With r2SCAN, we obtain for ordered YTe₀.₅S₀.₅ (R3m, rhombohedral) a shear modulus G of 49 GPa and a modulus of elasticity of 122 GPa.

With r²SCAN+rVV10, we obtain for Au3InBi2 (R-3m) a formation energy per atom of 0.03 eV per atom.

Calculations on SrSb₂ (C2/m, monoclinic) with r²SCAN+rVV10 yield a shear modulus G of 16 GPa and a modulus of elasticity of 41 GPa.

Calculations on MnNb₄S₈ (P6₃/mmc, hexagonal) with r2SCAN yield an incompressibility of 67 GPa.

Calculations on LaMo6S8 (R-3) with r2SCAN yield a formation energy per atom of -1.12 eV per atom.

With r2SCAN, we obtain for the (001) surface of YZrGa (I4/mmm) a r2SCAN-calculated oxygen adsorption energy ΔE_O of -1.99 eV.

Calculations on monoclinic wolframite scandium orthoniobate with r²SCAN+rVV10 (on a learned potential's structures, which DFT didn't relax again where its forces were small, with any size correction from that potential's own relaxations) (remark: here with no correction for the supercell's size) yield a 3D O vacancy migration barrier of 1.41 eV.

Calculations on mullite-type Bi₂Ga₄O₉ with r²SCAN+rVV10 yield a formation energy per atom of -1.90 eV per atom.

With r2SCAN, we obtain for Ta₃Mo (Immm, orthorhombic) an elongation of the equilibrium crystal shape of 1.01, an equilibrium morphology flatness of 1.02, a surface energy weighted by Wulff facet area fractions of 2.83 J/m2, a nanoparticle formation energy (size 5 nm) of 0.269 eV per atom and an ECS sphericity of 0.95.

Calculations on a (102)-oriented surface of LaFe₂AsN (Cmcm, orthorhombic) with r2SCAN yield an E_surf of 0.96 J/m2.

With r²SCAN+rVV10, we obtain for CoSnAs (P21/c) a shear modulus G of 49 GPa and a modulus of elasticity of 128 GPa.

Calculations on a (111)-oriented surface of ordered Ni₃Sn₀.₅Si₀.₅ (P4/mmm, tetragonal) with r2SCAN yield an E_surf of 1.96 J/m2.

With HSE06, we obtain for HgCdOSe (Pca2₁, orthorhombic) a calculated direct band gap of 0.34 eV and a calculated band gap with SOC of 0.16 eV.

Calculations on strontium gallate (SrGa₂O₄) (Pnma, orthorhombic) with the study of doping limits (r²SCAN, against HSE06's band edges) yield an n-type Fermi-level pinning position below the conduction band edge of 1.11 eV and a lowest Fermi level attainable by p-type doping, referenced to the VBM of 1.66 eV.

With r2SCAN, we obtain for Ca16Al24Cr3NbO64 (I-4) a net magnetization of 0.01 μ_B/atom.

With r2SCAN, we obtain for the (110) surface of clinopyroxene MgGeO3 (C2/c) an ionisation energy of 7.25 eV.

Calculations on Cu₃AsS₄ (Pmn2₁, orthorhombic) with DD-r²SCANH with spin-orbit coupling yield a calculated band gap of 0.56 eV. In experiments on it, the band gap is 1.24 eV.

Calculations on Y₅ZrN₆ (C2/m, monoclinic) with r2SCAN yield a calculated band gap of 0.00 eV.

With r²SCAN+rVV10, we obtain for BaAuGa (P213) an atomic volume of 27.7 Å³ per atom.

With r²SCAN+rVV10, we obtain for Ca3C3Cl2 (Cmcm) a net magnetization of 0.00 μ_B/atom.

Calculations on a (331)-oriented surface of CaRh₂Sn (Fm3̄m, cubic) with r2SCAN yield an E_surf of 1.15 J/m2.

Calculations on Mg2BN2Br (C2/c) with derived from HSE06, and from the study of self-trapping (r²SCAN+rVV10, with the carrier's self-interaction removed), with any spin-orbit correction yield a calculated bandgap with any SOC correction, minus the depth of the hole polaron level of 3.73 eV.

Calculations on PbS (Cmcm) with r²SCAN+rVV10 yield an atomic volume of 25.8 Å³ per atom. Experiment gives PbS (Fm-3m) a volume of 26.15 Å³/atom (diffraction).

With r²SCAN, from the Fermi surface, we obtain for scandium trialuminide (ScAl₃) (P6₃/mmc, hexagonal) a mean plasma frequency of 5.04 eV.

With r2SCAN, we obtain for MgSn₂O₅ (Cmcm, orthorhombic) (temperature: 300, carriers: electrons, doping: 19) an electron drift mobility along the second-best axis at T = 300 K from AMSET of 172 cm²/Vs, a ratio of POP to total scattering rate for electrons in the pristine crystal at T = 300 K of 97 %, a polar optical phonon scattering rate of electrons in the pure crystal at 300 K of 32.9 per ps, a μ_n from AMSET at 300 K and 10¹⁹ electrons/cm³ of 117 cm²/Vs, an n-type electrical conductivity from AMSET at a carrier density of 10¹⁹ cm⁻³ and T = 300 K of 188 S/cm and a peak n-type thermoelectric power factor S²σ at 300 K along the most favorable axis, from AMSET of 3.5 μW/(cm K²).

Calculations on YAgTe₂ (C2/m, monoclinic) with HSE06 yield a calculated band gap of 1.49 eV.

With r2SCAN, we obtain for interstitial N in AlB2-type ZrB2 (P6/mmm) (remark: with the framework broken) a binding energy (BE) of one additional N atom of -2.81 eV.

With B3LYP, we obtain for Pb8HfTi15O48 (Cm) a formation energy per atom of -2.50 eV per atom.

With r²SCAN+rVV10, we obtain for a (111)-oriented surface of Zr₂Ga₃ (Fdd2, orthorhombic) an E_surf of 2.00 J/m2.

With RPBE, we obtain for a (0001)-oriented surface of TcIr₃ (P6₃/mmc, hexagonal) a RPBE molecular adsorption energy of O₂ of -1.18 eV.

Calculations on a (100)-oriented surface of wurtzite-derived zinc titanium nitride (atoms: as cut) with r2SCAN yield a semilocal ionisation potential IP = E_vac − E_V of 4.79 eV and an E_vac − E_CBM (semilocal DFT) of 2.11 eV.

With r2SCAN, we obtain for LiRhGa₂ (Fm3̄m, cubic) a shear modulus G of 42 GPa and a modulus of elasticity of 114 GPa.